Simulation summary

With DFT-LDA, we obtain for rhombohedral LiNbSe<sub>3</sub> [R-3] (remark: doubtful: it includes the strain energy of another functional's geometry) a ΔE<sub>f</sub> of -0.8 eV atom⁻¹. With TPSS, we obtain for monoclinic MgGeN<sub>2</sub> (magnesium germanium nitride) [Cm] (remark: doubtful) a directionally averaged hole effective mass (harmonic mean) of 1.344 m0. With r2SCAN meta-GGA, we obtain for tetragonal RuPb<sub>2</sub> [P4/mmm] a C<sub>13</sub> of 26.18 GPa, a C<sub>33</sub> of 94.76 GPa, a C<sub>44</sub> of 3.11 GPa and an isotropic Poisson ratio (VRH) of 0.392. Calculations on orthorhombic Cu<sub>3</sub>Ag [Pmm2] with HISS yield an average volume per atom of 14 Å³ per atom. Calculations on MnCo2Sn [Fm-3m] (+1.5% biaxial strain in the (111) plane, other dimensions held) with HSEsol yield a theoretical E<sub>gap</sub> of 0.0 eV. Calculations on trigonal SrNb<sub>2</sub>O<sub>6</sub> (strontium metaniobate) [P-31m] ((0001)-plane biaxial strain: -1.6%) with SevenNet-0 (machine-learned potential) yield an average volume per atom of 15 Å³ per atom. As measured, unstrained SrNb2O6 (P21/c) has a volume of 13.18 Å³/atom (diffraction). With r2SCAN meta-GGA, we obtain for tetragonal Zr<sub>5</sub>Cu<sub>2</sub>Zn [I4/mmm] an average volume per atom of 19 Å³ per atom. Calculations on rhombohedral Cd<sub>5</sub>HgSSe<sub>5</sub> [R3] with HSE06 hybrid DFT yield an average volume per atom of 29 Å³ per atom. Calculations on monoclinic FeCo<sub>3</sub>Si<sub>2</sub> [Cm] (ordered, space group Cm, 38% unlike pairs) with HSE06 hybrid DFT (remark: doubtful: it includes the strain energy of another functional's geometry) yield a ΔE<sub>f</sub> of -0.3 eV atom⁻¹. Calculations on cubic HfPd<sub>4</sub>Zn [F-43m] with GGA-PBEsol yield a ΔE<sub>f</sub> of -0.4 eV atom⁻¹. With GGA-PBEsol, we obtain for rhombohedral Sr<sub>2</sub>CoAl [R3m] a C<sub>13</sub> of 11.13 GPa, a C<sub>33</sub> of 29.17 GPa, a C<sub>44</sub> of 4.87 GPa, an isotropic Poisson ratio (VRH) of 0.362, a longitudinal sound velocity v<sub>l</sub> (polycrystalline) of 3.135 km/s and a transverse sound velocity v<sub>t</sub> of the polycrystalline aggregate of 1.458 km/s. Calculations on monoclinic Y<sub>2</sub>CuAgSe<sub>4</sub> [Pm] ((001)-plane biaxial strain: -1.2%) with GGA-PBEsol (remark: doubtful) yield a CBM effective mass of 0.71 m0. With r2SCAN meta-GGA, we obtain for tetragonal Ac<sub>2</sub>Sc<sub>4</sub>O<sub>8</sub>IBr [I4/mmm] an average volume per atom of 18 Å³ per atom. With HSE12s, we obtain for tetragonal Ta<sub>7</sub>Cr [I4/mmm] a DOS near E<sub>F</sub> (about ±0.2 eV) of 1.070 states/eV per atom. With PET-OMAD-S (machine-learned potential), we obtain for tetragonal CaPtGa<sub>6</sub> [P4/mmm] ((001)-plane biaxial strain: -0.5%) a strain-induced change in total energy of 0.155 meV atom⁻¹ and an average in-plane stress (tensile positive) of -0.267 GPa. Calculations on orthorhombic Sr<sub>3</sub>Ni<sub>2</sub>O<sub>5</sub> [Immm] with GGA-PBEsol yield a DOS near E<sub>F</sub> (about ±0.2 eV) of 0.544 states/eV per atom, a spin polarization near the Fermi level of -56.76 % and a largest single-site spin moment (m<sub>max</sub>) of 0.315 μ_B. Calculations on triclinic Hg<sub>2</sub>SiTe<sub>4</sub> [P1] with PET-MAD-S 1.6 (machine-learned potential) yield a compression modulus of 19 GPa. With r2SCAN meta-GGA, we obtain for Ag2CuSiSe4 [I-42m] a density of 5.543 g cm⁻³, an avg. NN distance r<sub>NN</sub> of 2.393 Å, a length of lattice vector a of 5.524 Å, a lattice constant c of 12.24 Å and a ⟨d⟩ from the Cu site to its 4 NNs of 2.415 Å. Calculations on tetragonal Ti<sub>2</sub>MnAu<sub>2</sub>CoAl<sub>2</sub> [P-4m2] with PET-OMat-S (machine-learned potential) yield a wavenumber of the lowest-lying optical phonon at the Brillouin zone centre (negative if imaginary) of 69.59 cm-1. Calculations on C8H6N2O2S4 [P-1] (at 1.5 GPa) with HSE06+D3 yield a theoretical E<sub>gap</sub> of 1.7 eV. With PBEsol+SOC, we obtain for cubic Hf<sub>3</sub>Pb [Pm-3m] a DOS near E<sub>F</sub> (about ±0.2 eV) of 1.036 states/eV per atom. Calculations on AlNbO4 [P21212] (+1% biaxial strain in the (100) plane, other dimensions held) with DSH yield a theoretical direct gap E<sub>g</sub>,dir of 4.862 eV. Calculations on cubic GeTiO<sub>3</sub> [Pm-3m] with MACE-MPA-0 (machine-learned potential) yield a compression modulus of 157 GPa. With GGA-PBEsol, we obtain for orthorhombic TiNbAl<sub>6</sub> [Cmme] (at a pressure of 4 GPa) a spectral reflectance at 589 nm of 50.86 %, a refractive index at a wavelength of 589 nm of 4.437, a k (589 nm) of 2.561, a refractive index at a wavelength of 193 nm of 1.036 and a k (193 nm) of 3.247.